{"compound": "NbWGe2Si2", "space_group": "No. 8", "method": "HSE06", "remark": "doubtful: it includes the strain energy of another functional's geometry", "formation energy [eV atom⁻¹]": -0.28}
{"compound": "ZrMnCoGe", "space_group": "F-43m", "method": "HSE06", "formation energy [eV atom⁻¹]": 0.07}
{"compound": "NiPt2Y2", "space_group": "No. 71", "method": "PET-OMat-S (machine-learned potential)", "formation energy [eV atom⁻¹]": -0.96}
{"compound": "CdSrICl3", "space_group": "R3m", "method": "optB88-vdW", "formation energy [eV atom⁻¹]": -1.79}
{"compound": "ZnPt2Ag", "space_group": "No. 119", "method": "PET-OMat-S (machine-learned potential)", "formation energy [eV atom⁻¹]": -0.18}
{"compound": "ZrGe2N4", "space_group": "No. 160", "method": "LDA", "formation energy [eV atom⁻¹]": -0.72}
{"compound": "CuRbCs4O2Te", "space_group": "No. 123", "method": "mBEEF", "formation energy [eV atom⁻¹]": -1.19}
{"compound": "Al4CuTi5", "space_group": "No. 123", "method": "PBEsol", "formation energy [eV atom⁻¹]": -0.35}
{"compound": "PtCu", "space_group": "No. 129", "method": "AM05", "remark": "doubtful: it includes the strain energy of another functional's geometry", "formation energy [eV atom⁻¹]": -0.08}
{"compound": "SnNi2Co2Y", "space_group": "No. 65", "method": "r2SCAN", "formation energy [eV atom⁻¹]": -0.21}
{"compound": "YScO3", "space_group": "Pnma", "method": "PBEsol", "formation energy [eV atom⁻¹]": -3.64}
{"compound": "PtAuSn4", "space_group": "P4/mmm", "method": "GAM", "formation energy [eV atom⁻¹]": -0.17}
{"compound": "Ni3Sc2Y", "space_group": "No. 123", "method": "HSE06", "remark": "doubtful: it includes the strain energy of another functional's geometry", "formation energy [eV atom⁻¹]": -0.45}
{"compound": "CdMgCs2As2", "space_group": "No. 115", "method": "PBEsol+D3(BJ)", "formation energy [eV atom⁻¹]": -0.71}
{"compound": "Cu2ZnSnS4", "space_group": "P-42m", "method": "PBEsol", "formation energy [eV atom⁻¹]": -0.49, "experiment": "Cu2ZnSnS4 (I-4): formation enthalpy -467.6 kJ/mol"}
{"compound": "HgCd3S2Te2", "space_group": "No. 160", "method": "optB86b-vdW", "remark": "doubtful: it includes the strain energy of another functional's geometry", "formation energy [eV atom⁻¹]": -0.40}
{"compound": "Ru3Ti2Zr", "space_group": "No. 123", "method": "PET-OMAD-S (machine-learned potential)", "formation energy [eV atom⁻¹]": -0.68}
{"compound": "Ag2TeF6", "space_group": "No. 148", "method": "r2SCAN", "remark": "doubtful: it includes the strain energy of another functional's geometry", "formation energy [eV atom⁻¹]": -1.66}
{"compound": "TaNb5AsBi5", "space_group": "No. 44", "method": "r2SCAN", "formation energy [eV atom⁻¹]": 0.16}
{"compound": "CuRuW2", "space_group": "No. 65", "method": "SOGGA11", "formation energy [eV atom⁻¹]": 0.20}
{"compound": "ZrCu2Sr2Se5", "space_group": "No. 12", "method": "rVV10", "remark": "doubtful: it includes the strain energy of another functional's geometry", "formation energy [eV atom⁻¹]": -1.25}
{"compound": "KB2BiO6", "space_group": "No. 148", "method": "PBEsol", "formation energy [eV atom⁻¹]": -1.87}
{"compound": "RuAl", "space_group": "P4/mmm", "method": "r2SCAN", "formation energy [eV atom⁻¹]": -0.72, "experiment": "RuAl (Pm-3m): formation enthalpy -124.1 kJ/mol (powder, direct synthesis calorimetry)"}
{"compound": "Sc3ZnC", "space_group": "Pm-3m", "method": "PET-OMAD-S (machine-learned potential)", "formation energy [eV atom⁻¹]": -0.48}
{"compound": "MoTi2", "space_group": "No. 139", "method": "RPA@PBEsol", "remark": "doubtful: it includes the strain energy of another functional's geometry", "formation energy [eV atom⁻¹]": -0.01}
{"compound": "V3TaP2", "space_group": "No. 107", "method": "PET-OMat-S (machine-learned potential)", "formation energy [eV atom⁻¹]": -0.74}
{"compound": "AuNiSr2N", "space_group": "No. 123", "method": "PBEsol", "formation energy [eV atom⁻¹]": -0.64}
{"compound": "AgCo3Mo2", "space_group": "No. 187", "method": "r2SCAN", "formation energy [eV atom⁻¹]": 0.36}
{"compound": "NiAg3", "space_group": "Pmmm", "method": "BLYP", "remark": "doubtful: it includes the strain energy of another functional's geometry", "formation energy [eV atom⁻¹]": 0.21}
{"compound": "SnInPd", "space_group": "No. 46", "method": "r2SCAN+rVV10", "formation energy [eV atom⁻¹]": -0.41}
{"compound": "KNaS", "space_group": "P4/nmm", "method": "HSE06", "formation energy [eV atom⁻¹]": -1.13}
{"compound": "Li2ScYSe4", "space_group": "P2/m", "method": "PBEsol", "formation energy [eV atom⁻¹]": -1.66}